Simulation summary

Measurements on SiC (3-layer polytype, F-43m) find a highest zone-centre phonon of 795 cm⁻¹ (Raman).
Task: estimate the PBEsol result for 8H-SiC (P63mc) (started as P63mc (form 1)) (remark: without LO-TO splitting).
Answer: highest zone-center phonon 945 cm⁻¹

Task: estimate the PBEsol result for L12 TiIr$_3$ (remark: without LO-TO splitting).
Answer: highest zone-center phonon 217 cm⁻¹

Task: estimate the r2SCAN result for ordered Nb$_{0.5}$Ta$_{0.5}$Mo (#65) (remark: without LO-TO splitting).
Answer: highest zone-center phonon 233 cm⁻¹

Experimentally, KF (Fm-3m) at ambient pressure has a highest zone-centre phonon of 185.8 cm⁻¹.
Task: estimate the PBE result for KF (Fm-3m) (at 15 GPa) (remark: without LO-TO splitting).
Answer: highest zone-center phonon 299 cm⁻¹

As measured, unstrained CdO (rocksalt, Fm-3m) has a highest zone-centre phonon of 262 cm⁻¹ (infrared measurements).
Q: What does PBE+D3(BJ) give for B1 CdO ((111) biaxial strain, ε$_∥$ = +1.5%, ε$_⊥$ = 0) (remark: without LO-TO splitting)?
A: The highest zone-center phonon is 226 cm⁻¹.

Q: What does PBEsol give for BaMg2Sb2 (P-3m1) (remark: without LO-TO splitting)?
A: The highest zone-center phonon is 237 cm⁻¹.

Task: estimate the PBEsol result for NbCo$_2$Al (#123) (keeping the NbRu$_2$Al lattice) (remark: without LO-TO splitting).
Answer: highest zone-center phonon 295 cm⁻¹

Task: estimate the PBE result for BeZnS$_2$ (#156) (remark: without LO-TO splitting).
Answer: highest zone-center phonon 551 cm⁻¹

Q: What does PBEsol give for PbSb$_2$O$_6$ (#162) (remark: without LO-TO splitting)?
A: The highest zone-center phonon is 640 cm⁻¹.

In experiments on BeTe (F-43m), the highest zone-centre phonon is 461 cm⁻¹ (film, Raman scattering).
Q: What does PBEsol give for wurtzite BeTe (remark: without LO-TO splitting)?
A: The highest zone-center phonon is 510 cm⁻¹.

Task: estimate the LDA result for Al$_2$PN (#160) (remark: without LO-TO splitting).
Answer: highest zone-center phonon 716 cm⁻¹

Q: What does PET-OMAD-S (machine-learned potential) give for Ca$_2$Pb (#225) (remark: without LO-TO splitting)?
A: The highest zone-center phonon is 156 cm⁻¹.

Q: What does LDA give for KLaS$_2$ (#166) (+4.5% (0001) biaxial strain) (remark: without LO-TO splitting)?
A: The highest zone-center phonon is 226 cm⁻¹.

Q: What does r2SCAN give for AgCuAl (#216) (remark: without LO-TO splitting)?
A: The highest zone-center phonon is 239 cm⁻¹.

Task: estimate the PBEsol result for Ti$_3$AlGe (#221) (remark: without LO-TO splitting).
Answer: highest zone-center phonon 496 cm⁻¹

Task: estimate the r2SCAN result for TiRhAl$_2$ (#187) (remark: without LO-TO splitting).
Answer: highest zone-center phonon 348 cm⁻¹

Q: What does PET-OMAD-S (machine-learned potential) give for NbPd$_2$ (#71) (remark: without LO-TO splitting)?
A: The highest zone-center phonon is 196 cm⁻¹.

Q: What does PET-OMat-S (machine-learned potential) give for rock-salt YSe (remark: without LO-TO splitting)?
A: The highest zone-center phonon is 200 cm⁻¹.

Q: What does r2SCAN give for ordered RuGe$_{0.5}$Si$_{0.5}$ (#123) (remark: without LO-TO splitting)?
A: The highest zone-center phonon is 403 cm⁻¹.

Task: estimate the PBEsol result for breithauptite (NiSb) (#194) (remark: without LO-TO splitting).
Answer: highest zone-center phonon 266 cm⁻¹

Q: What does PET-OMat-S (machine-learned potential) give for NiAg (#141) (remark: without LO-TO splitting)?
A: The highest zone-center phonon is 219 cm⁻¹.

Q: What does PBEsol give for NbCo$_2$Cu (#123) (remark: without LO-TO splitting)?
A: The highest zone-center phonon is 247 cm⁻¹.

Task: estimate the PBEsol result for AlTiC2 (R-3m) (remark: without LO-TO splitting).
Answer: highest zone-center phonon 686 cm⁻¹

Task: estimate the PBEsol result for LiRuGa2 (Fm-3m) (remark: without LO-TO splitting).
Answer: highest zone-center phonon 407 cm⁻¹

Task: estimate the r2SCAN result for TaWMo2 (Fm-3m) (remark: without LO-TO splitting).
Answer: highest zone-center phonon 238 cm⁻¹

Task: estimate the PBEsol result for VSe (#194) (remark: not the ground state; without LO-TO splitting).
Answer: highest zone-center phonon 254 cm⁻¹

Q: What does PET-OMAD-S (machine-learned potential) give for cubic NiP2 (Pa-3) (remark: without LO-TO splitting)?
A: The highest zone-center phonon is 470 cm⁻¹.

Task: estimate the PET-OMat-S (machine-learned potential) result for rock-salt YS (Fm-3m) (-1% uniaxial strain along [110]) (remark: without LO-TO splitting).
Answer: highest zone-center phonon 283 cm⁻¹

Task: estimate the PET-OMat-S (machine-learned potential) result for B2 RuAl (shear strain of +1.5% between the [110] and [001] directions) (remark: without LO-TO splitting).
Answer: highest zone-center phonon 316 cm⁻¹

As measured, unstrained Sr2TiO4 (I4/mmm) has a highest zone-centre phonon of 578 cm⁻¹ (powder, Raman).
Task: estimate the PBEsol result for Ruddlesden-Popper Sr$_2$TiO$_4$ (-1.5% uniaxial deformation along [001]) (remark: without LO-TO splitting).
Answer: highest zone-center phonon 583 cm⁻¹

Task: estimate the PBEsol result for HfWRuC (#187) (remark: without LO-TO splitting).
Answer: highest zone-center phonon 663 cm⁻¹

Task: estimate the vdW-DF-cx result for cubic perovskite KMgCl$_3$ (remark: without LO-TO splitting).
Answer: highest zone-center phonon 309 cm⁻¹